First-principles data

At the r2SCAN+U level, Cs2KMnO4 in P21/m (remark: the magnetic order is undecided) shows a maximum on-site magnetic moment of 1.54 μ_B, a μ$_{0M}$ of 0.00 T and an energetic preference for ferromagnetism over the lowest-lying alternative ordering of 0.0 meV per magnetic atom.

According to r2SCAN, CaMn2N2 in I-4m2 has a maximum on-site magnetic moment of 2.79 μ_B, a μ$_{0M}$ of 0.00 T, an absolute DOS spin polarization at E$_{F}$ of 0.0 % and an energetic preference for ferromagnetism over the lowest-lying alternative ordering of -306.2 meV per magnetic atom.

According to r2SCAN+rVV10, CrLi$_{2}$I$_{4}$ in C2/m, #12 has a maximum on-site magnetic moment of 3.70 μ_B, a μ$_{0M}$ of 0.00 T and an energetic preference for ferromagnetism over the lowest-lying alternative ordering of -4 meV per magnetic atom.

At the PBE level, MoVFeO$_{7}$ in P2/m, #10 shows a maximum on-site magnetic moment of 3.37 μ_B, a μ$_{0M}$ of 0.00 T and an energetic preference for ferromagnetism over the lowest-lying alternative ordering of -41 meV per magnetic atom. In the lab, MoVFeO7 (P-1) shows an ordered moment of 4 μB (for Fe, at 4 K, by neutron diffraction).

At the r2SCAN+rVV10 level, FeMgCsS$_{3}$ in Cmcm, #63 shows a maximum on-site magnetic moment of 3.46 μ_B, a μ$_{0M}$ of 0.00 T and an energetic preference for ferromagnetism over the lowest-lying alternative ordering of -222 meV per magnetic atom.

According to r2SCAN, TlScLi in P-6m2, #187 has a maximum on-site magnetic moment of 0.21 μ_B, a μ$_{0M}$ of 0.06 T, an absolute DOS spin polarization at E$_{F}$ of 47 % and an energetic preference for ferromagnetism over the lowest-lying alternative ordering of 7 meV per magnetic atom.

According to r2SCAN, Eu$_{3}$SiO$_{5}$ in I4/mcm, #140 has a maximum on-site magnetic moment of 6.84 μ_B, a μ$_{0M}$ of 1.97 T and an energetic preference for ferromagnetism over the lowest-lying alternative ordering of 8 meV per magnetic atom. In experiments on Eu3SiO5 (P4/ncc), the saturation moment per atom is 2.23 μB (0 K).

According to r2SCAN+U, MnSiO$_{3}$ in C2/c, #15 has a maximum on-site magnetic moment of 4.24 μ_B, a μ$_{0M}$ of 0.00 T and an energetic preference for ferromagnetism over the lowest-lying alternative ordering of -13 meV per magnetic atom.

According to r2SCAN, CrFe$_{2}$CuS$_{5}$ in Pnma, #62 has a maximum on-site magnetic moment of 3.32 μ_B, a μ$_{0M}$ of 0.00 T and an energetic preference for ferromagnetism over the lowest-lying alternative ordering of -277 meV per magnetic atom.

According to r2SCAN+rVV10, MnPS4 in P21/m has a maximum on-site magnetic moment of 3.67 μ_B, a μ$_{0M}$ of 0.37 T and an energetic preference for ferromagnetism over the lowest-lying alternative ordering of 4 meV per magnetic atom.

At the r2SCAN level, Mo$_{2}$V$_{3}$O$_{12}$ in P-1, #2 shows a maximum on-site magnetic moment of 1.52 μ_B, a μ$_{0M}$ of 0.00 T and an energetic preference for ferromagnetism over the lowest-lying alternative ordering of -8 meV per magnetic atom.

According to r2SCAN, MnRb$_{2}$GeCl$_{6}$ in Fm-3m, #225 has a maximum on-site magnetic moment of 4.38 μ_B, a μ$_{0M}$ of 0.00 T and an energetic preference for ferromagnetism over the lowest-lying alternative ordering of -12 meV per magnetic atom.

At the r2SCAN+U+rVV10 level, VOF in Pmn2$_{1}$, #31 shows a maximum on-site magnetic moment of 1.52 μ_B, a μ$_{0M}$ of 0.71 T and an energetic preference for ferromagnetism over the lowest-lying alternative ordering of 4 meV per magnetic atom.

At the r2SCAN level, Pd$_{2}$UGe$_{2}$ in I4/mmm, #139 shows a maximum on-site magnetic moment of 2.56 μ_B, a μ$_{0M}$ of 0.00 T, an absolute DOS spin polarization at E$_{F}$ of 0.0 % and an energetic preference for ferromagnetism over the lowest-lying alternative ordering of -55 meV per magnetic atom. When it is measured, the ordered moment is 1.97 μB (powder, for U, 4.2 K, neutron diffraction).

According to r2SCAN+U, CrBaF$_{4}$ in I4/mcm, #140 (remark: the magnetic order is undecided) has a maximum on-site magnetic moment of 3.04 μ_B, a μ$_{0M}$ of 0.46 T and an energetic preference for ferromagnetism over the lowest-lying alternative ordering of 0.0 meV per magnetic atom.

At the r2SCAN+U level, AlFeF$_{6}$ in R-3, #148 shows a maximum on-site magnetic moment of 4.13 μ_B, a μ$_{0M}$ of 0.00 T and an energetic preference for ferromagnetism over the lowest-lying alternative ordering of -2 meV per magnetic atom.